Computed values

Formula; Space group; Case; experiment; Functional; Remark; Result
thallium monochloride; Fm-3m, cubic; -; "density = 6.37 g/cm³ (NaCl structure); TlCl (Fm-3m): a = 6.3 Å (film)"; GGA-PBE; -; "density ρ 5.752 g/cm^3; average distance from each atom to its closest neighbor 3.259 Å; a-axis length 6.518 Å; Cl-site bond length averaged over the 6 nearest neighbours 3.259 Å"
InAlP2; P-4m2, tetragonal; -; Al0.5In0.5P (alloy, F-43m): smallest direct gap = 2.61 eV (film, 6e+17 carriers per cm³, p-type cladding layer in laser structure, photoreflectance); GGA-PBE; -; calculated direct gap Eg,dir 1.759 eV
W2GeSiO8; C2/m, monoclinic; -; -; SevenNet-0 (machine-learned potential); -; mean atomic volume 10.5 Å^3/atom
CdSnSb2; I-42d; -; -; r²SCAN; -; bulk modulus B0 43 GPa
ScSi2TaO8; I-4m2; +1% uniaxial strain along [001]; -; GGA-PBE; -; conduction-band effective mass 1.76 m₀
Pb2MgS2Se; P-3m1, trigonal; +2% biaxial strain in the (0001) plane; -; GGA-PBEsol; -; strain component in the direction normal to (0001) -1.956 %
Lu3ScV4O16; C222; -; -; PBE+U; -; ΔEf -3.17 eV atom⁻¹
KLaSn2O6; Fm-3m; -; -; MACE-MPA-0+D3(BJ) (machine-learned potential); -; lowest zone-center optical phonon frequency (negative if imaginary) -234.1 1/cm
WRuN2; Pmm2, orthorhombic; -; -; GGA-PBEsol; doubtful: it includes the strain energy of another functional's geometry; ΔEf 0.08 eV atom⁻¹
TaNb2C3; C2/m, monoclinic; C2/m order; -; PW91; -; N(E) within ~0.4 eV of EF 0.357 states/eV per atom
HfPtSe4; -; two-dimensional (2D) nanosheet; -; SCAN; -; ΔEf -0.89 eV atom⁻¹
InGa3SeS3; P3m1, trigonal; +1.6% biaxial strain in the (0001) plane; -; HSE06@PBE; -; calculated band-gap energy 1.54 eV